Calculations on La2CuSi3 (space group P-6m2) (on the lattice of La2AgSi3) with DFT-r2SCAN yield a phonon contribution to the basal-plane electrical resistivity at 300 K of 29.63 micro-ohm cm, a c-axis resistivity due to electron-phonon scattering at 300 K of 318.9 micro-ohm cm and a mean free path l_e of conduction electrons at 300 K of 4.809 nm.

Calculations on CaC2-type BaO2 (-4.5% biaxial strain parallel to (110)) with PET-OMat-S (machine-learned potential) yield a V/N of 16 Å³ per atom. Experimentally, unstrained BaO2 (I4/mmm) has a volume of 16.33 Å³/atom (diffraction).

Calculations on strontium niobium oxide (Sr2Nb2O7) (space group Cmc2_1, no. 36) with DFT-r2SCAN (remark: without LO-TO splitting) yield a highest optical phonon frequency at Γ of 860 cm^-1. In the lab, it shows a highest zone-centre phonon of 864.9 cm⁻¹ (300 K, Raman scattering).

With DFT-r2SCAN, we obtain for zirconium gallium silicide (ZrGa2Si) (space group P4/mmm, no. 123) (remark: doubtful: it relaxed to a cell whose proportions differ from the given one's by over 8%) a V/N of 17 Å³ per atom.

Calculations on Al5PAs2Sb2 (space group Imm2, no. 44) with TPSS (remark: doubtful: it includes the strain energy of another functional's geometry) yield a formation energy per atom of -0.3 eV/atom.

With DFT (LDA), we obtain for Ca2SiAl (space group Cmcm, no. 63) (in the unit cell of Ca2GaAl) an electronic density of states near the Fermi level (within about 0.2 eV) of 0.548 states/eV per atom.

With rev-vdW-DF2, we obtain for cesium vanadium telluride (CsVTe3) (space group C222_1, no. 20) (remark: doubtful: it includes the strain energy of another functional's geometry) a formation energy per atom of -0.6 eV/atom.

With MACE-MPA-0+D3(BJ) (machine-learned potential), we obtain for silver barium rhenium oxide (AgBa2ReO6) (space group Fm-3m, no. 225) a lowest zone-centre optic mode frequency (negative when imaginary) of -140.6 cm^-1.

With DFT-PBEsol, we obtain for calcium hafnium vanadium nitride (Ca2HfVN4) (space group P2/m, no. 10) a lowest zone-centre optic mode frequency (negative when imaginary) of -91.56 cm^-1.

Calculations on VPbO2 (space group R-3m) (+1% uniaxial strain along [1-100]) with DFT-PBEsol yield an electronic density of states near the Fermi level (within about 0.2 eV) of 0.934 states/eV per atom, an average v_F of 2.230 10⁵ m/s, a spin polarization P close to the Fermi level of 89.28 %, a maximum atom-resolved spin moment of 1.470 μ_B, a strain energy of -1.988 meV atom⁻¹ and a uniaxial stress (tension positive) of -1.359 GPa.

Calculations on Co2PtNiAl2 (space group P4mm) with PET-OMat-S (machine-learned potential) yield a B_0 of 177 GPa.

Calculations on mercury aluminum telluride (HgAl2Te4) (space group I-4, no. 82) with DFT-PBEsol yield a crystal density of 5.728 g cm⁻³, an average nearest-neighbor distance ⟨d_NN⟩ of 2.663 Å, a unit-cell parameter a of 6.129 Å, a lattice parameter c of 11.80 Å and an average distance from the Hg site to its 4 nearest neighbors of 2.823 Å. In experiments on HgAl2Te4 (I-4), the density is 5.81 g/cm³ (defect chalcopyrite, structure assignment uncertain) and a = 6.004, c = 12.11 Å (defect chalcopyrite (uncertain), 298 K).

With DFT-PBEsol, we obtain for Hg3BeSe2Te2 (space group Pmm2, no. 25) a Voigt–Reuss–Hill shear modulus of 17.46 GPa, a VRH Young's modulus of 46.84 GPa, a Poisson's ratio (Voigt–Reuss–Hill average) of 0.342, a longitudinal wave velocity of the polycrystalline aggregate of 3.095 km s⁻¹, an isotropic aggregate V_S of 1.518 km s⁻¹ and an elastic Debye temperature θ_D of 167.0 K.

Calculations on zirconium titanium nickel silicide (ZrTi2Ni3Si3) (space group P3m1, no. 156) with DFT-PBEsol (remark: without LO-TO splitting) yield a highest optical phonon frequency at Γ of 359 cm^-1.

Calculations on AuH4WNS4 (space group I-4, no. 82) (in the unit cell of AgH4WNS4) with r²SCAN+D3(BJ) yield an average nearest-neighbor distance ⟨d_NN⟩ of 1.705 Å and an average distance from the Au site to its 4 nearest neighbors of 2.514 Å.

With DFT-r2SCAN, we obtain for Ti4Cr intermetallic (space group I4/m, no. 87) (+1.5% biaxial strain parallel to (001)) a V/N of 16 Å³ per atom.

Calculations on Pb3SeO4I2 (space group Amm2, no. 38) with DFT-PBEsol yield a Voigt–Reuss–Hill shear modulus of 21.88 GPa, a VRH Young's modulus of 56.58 GPa, a Poisson's ratio (Voigt–Reuss–Hill average) of 0.293, a longitudinal wave velocity of the polycrystalline aggregate of 3.073 km s⁻¹ and an isotropic aggregate V_S of 1.663 km s⁻¹.

Calculations on hafnium iridium germanide (HfIrGe) (space group P-6m2, no. 187) with DFT-HSE06 (remark: without LO-TO splitting) yield a highest optical phonon frequency at Γ of 247 cm^-1.

Calculations on indium gallium yttrium phosphide (InGaY4P6) (space group Cm, no. 8) with DFT-HSE06 (remark: doubtful: it includes the strain energy of another functional's geometry) yield a formation energy per atom of -1.0 eV/atom.

Calculations on Cd3HgSe2STe (space group Cm, no. 8) with SOGGA11 yield a CBM effective mass of 0.14 m_e.

With r²SCAN+SOC, we obtain for Au3Zn2 (space group I4/mmm) (remark: doubtful: it includes the strain energy of another functional's geometry) a formation energy per atom of -0.2 eV/atom.

Calculations on yttrium hafnium nitride (Y2HfN3) (space group P-3m1, no. 164) with DFT-PBEsol yield a C33 of 396.7 GPa, a C44 of 160.1 GPa, an intraband plasma frequency ω_p (isotropic average) of 5.259 eV, a Drude plasma frequency for light polarized in the basal plane of 5.492 eV, an intraband plasma frequency ω_p (E ∥ c) of 4.758 eV and a product of resistivity and electron mean free path, averaged over directions of 15.74 10⁻¹⁶ Ω m².

Calculations on lanthanum silver cadmium phosphide (LaAgCdP2) (space group P3m1, no. 156) with DFT-PBEsol (remark: doubtful) yield an average electronic part of the relative permittivity of 16.79, a κ_l,avg (300 K) of 3.338 W/mK, a κ_ph(300 K) perpendicular to the c axis of 4.021 W/mK, a lattice contribution to the c-axis thermal conductivity at 300 K of 1.974 W/mK, a mean κ_lat of the monoisotopic crystal at T = 300 K of 3.366 W/mK and a n_avg (long-wavelength limit, mean over directions) of 4.098.

With DFT-PBEsol, we obtain for Sc2AgAl intermetallic (space group P4/mmm, no. 123) a V/N of 19 Å³ per atom.

With DFT-r2SCAN, we obtain for lanthanum iridium arsenide (LaIrAs) (space group I4_1md, no. 109) (+1% biaxial strain parallel to (100)) (remark: without LO-TO splitting) a highest optical phonon frequency at Γ of 235 cm^-1.

Calculations on BeTe (space group F-43m) (+1% biaxial strain in the (111) plane) with PET-OMAD-S+D3(BJ) (machine-learned potential) yield a V/N of 22 Å³ per atom.

With MACE-MPA-0 (machine-learned potential), we obtain for In4SbPBi2 (space group I-4, no. 82) (under biaxial strain of +3% in the (001) plane, other dimensions fixed) (remark: without LO-TO splitting) a highest optical phonon frequency at Γ of 245 cm^-1.

Calculations on Hf2CuPd (space group Fm-3m) with DFT-HSE06 yield a V/N of 18 Å³ per atom.

With DFT-PBEsol, we obtain for AgAl5 intermetallic (space group P2/m, no. 10) (remark: without LO-TO splitting) a highest optical phonon frequency at Γ of 322 cm^-1.

Calculations on Li2RhO2F (space group P-3m1, no. 164) with PET-OMat-S (machine-learned potential) (remark: without LO-TO splitting) yield a highest optical phonon frequency at Γ of 575 cm^-1.

Calculations on 4H-SiC (space group P6_3mc, no. 186) (+2.4% [11-20] uniaxial strain) with DFT-HSE06 yield a computed bandgap of 2.9 eV. When unstrained SiC (4H, P63mc) is measured, the band gap is 3.26 eV (indirect).

With DFT-PBEsol, we obtain for Hf2WPt intermetallic (space group Fm-3m, no. 225) a formation energy per atom of -0.5 eV/atom.